Calculated properties

* Hf$_{4}$AlB$_{2}$Te (P-6m2): LAK enthalpy of formation -0.54 eV atom⁻¹
* orthorhombic SnSe (Pnma): HSE calculated lowest direct band-gap energy E$_{dir}$ 1.333 eV; vs measured: smallest direct gap = 1.2 eV (orthorhombic, 300 K)
* NiPd$_{2}$In$_{3}$ (P-3m1), on the lattice of Pd2PtIn3: HSE12s calculated band gap 0.00 eV
* ZrAu (P4/mmm): GGA-PBEsol phonon-limited basal-plane resistivity at 300 K 19.84 μΩ·cm, phonon-limited electrical resistivity ρ$_{c}$ at 300 K 22.09 μΩ·cm, total EPC strength λ 0.865, electronic mean free path ℓ at 300 K 3.395 nm
* HgCd$_{3}$S$_{2}$Te$_{2}$ (P3m1): SevenNet-l3i5 (machine-learned potential) enthalpy of formation -0.42 eV atom⁻¹
* Hf$_{2}$PdAg (P4/mmm): OFR2 enthalpy of formation -0.25 eV atom⁻¹
* CsBrF$_{2}$ (Pnnm): r²SCAN static ε$_{r}$ 5.2
* Ag$_{3}$TiF$_{7}$ (R3m), +1% uniaxial strain along [11-20]: r²SCAN volume 13.3 Å³/atom
* ThCdNAs (R-3m): r2SCAN+rVV10 directionally averaged hole effective mass (harmonic mean) 0.494 mₑ
* V$_{3}$Ru (Pm-3n): LAK (remark: doubtful: the average over energy may be far from the value at the Fermi level itself, and can even change the other way) mean density of states in a window of roughly ±0.2 eV centred on E$_{F}$ 0.790 states/eV per atom
* Ca$_{2}$IrRhAg (Cm): GGA-PBEsol mean density of states in a window of roughly ±0.4 eV centred on E$_{F}$ 0.657 states/eV per atom, frequency of the highest optical mode at Γ in the computed cell 239.3 cm^-1, energy relative to the composition-weighted average of Ca$_{2}$Rh$_{2}$Ag and Ca$_{2}$Ir$_{2}$Ag in their Immm forms 12.82 meV atom⁻¹
* GaAl2P3 (C2221): PET-OMAD-S (machine-learned potential) enthalpy of formation -0.51 eV atom⁻¹
* MoSiGe (P3$_{2}$12): HSE elastic Debye temperature θ$_{D}$ 597.3 K
* V$_{5}$Al (Cmmm): PET-MAD-S 1.6 (machine-learned potential) Voigt–Reuss–Hill shear modulus 56.82 GPa, Young's modulus (Voigt–Reuss–Hill average) 151.6 GPa, Hill-averaged Poisson ratio 0.334, polycrystalline longitudinal sound velocity 6.325 km/s, polycrystalline shear wave velocity 3.156 km/s, elastic Debye temperature θ$_{D}$ 440.9 K
* LaBiRuAlO6 (R3): LDA mean density of states in a window of roughly ±0.4 eV centred on E$_{F}$ 0.448 states/eV per atom, spin polarization near the Fermi level -42.99 %, largest atomic spin magnetic moment 0.699 Bohr magnetons
* r-BN (R3m), +2% uniaxial strain along [11-20]: sX-LDA calculated band gap 4.91 eV; vs measured: unstrained BN (3-layer polytype, R3m): optical gap = 5.95 eV (8 K, micro-photoluminescence)
* Mo$_{2}$SeTe$_{3}$ (Pm): vdW-DF2 volume 28.5 Å³/atom
* Sn$_{3}$Te$_{2}$I$_{2}$ (C2/m): SCAN+rVV10 calculated band gap 0.67 eV
* Y$_{6}$AlGaCN (F-43m): GGA-PBEsol mean density of states in a window of roughly ±0.4 eV centred on E$_{F}$ 0.315 states/eV per atom, Voigt–Reuss–Hill shear modulus 70.24 GPa, Young's modulus (Voigt–Reuss–Hill average) 167.4 GPa, frequency of the highest optical mode at Γ in the computed cell 489.9 cm^-1, energy relative to the composition-weighted average of Y$_{6}$AlGaN$_{2}$ and Y$_{6}$AlGaC$_{2}$ in their Fm-3m forms -10.29 meV atom⁻¹, Hill-averaged Poisson ratio 0.192
* Cd$_{2}$HgZnSTe$_{3}$ (Amm2): HSE calculated band gap 0.58 eV
* MgAlIn2 (I-4m2), +1.5% biaxial strain in the (001) plane: LDA volume 21.2 Å³/atom
* Mg$_{5}$Li (P-62m), on the lattice of Mg5Zn: LAK mean density of states in a window of roughly ±0.2 eV centred on E$_{F}$ 0.286 states/eV per atom
* B2 CoAl (Pm-3m), +4.5% shear strain between [001] and [110]: r2SCAN+rVV10 calculated band gap 0.00 eV; vs measured: unstrained CoAl (Pm-3m): band gap = 0 eV (metallic, no gap)
* Al2PSb (R3m), at 4 GPa: MS-B86bl calculated lowest direct band-gap energy E$_{dir}$ 0.951 eV
* Zn$_{4}$Se$_{2}$STe (Cm): r²SCAN average electronic part of the relative permittivity 6.489, directionally averaged long-wavelength refractive index 2.547
* ZrReSn$_{2}$S$_{8}$ (C2/m): GGA-PBEsol (remark: without LO-TO splitting) maximum zone-center phonon frequency (no LO-TO splitting) 356 cm^-1
* Sc$_{6}$Bi$_{2}$SbS$_{3}$ (C2/m), -1.6% uniaxial strain along [010]: r²SCAN mean density of states in a window of roughly ±0.4 eV centred on E$_{F}$ 0.475 states/eV per atom, E(ε) − E(0) 1.869 meV atom⁻¹, uniaxial tensile stress (negative in compression) -1.734 GPa
* In$_{6}$NP$_{4}$As (R3), +2% biaxial strain in the (0001) plane: LDA volume 24.0 Å³/atom
* SrMgGa$_{2}$Al (I-4m2): GGA-PBEsol enthalpy of formation -0.39 eV atom⁻¹
* MnAl2S2Se2 (P1): TPSS total magnetic moment per atom 0.71 μB/atom
* InGa$_{2}$AlP$_{4}$ (I-4): GGA-PBEsol min. optical phonon freq. at Γ (imag. as negative) 91.36 cm^-1
* LiCa$_{4}$Ga$_{3}$N$_{6}$ (Im-3m): SevenNet-0 (machine-learned potential) polycrystalline longitudinal sound velocity 4.400 km/s, polycrystalline shear wave velocity 2.130 km/s, elastic Debye temperature θ$_{D}$ 281.4 K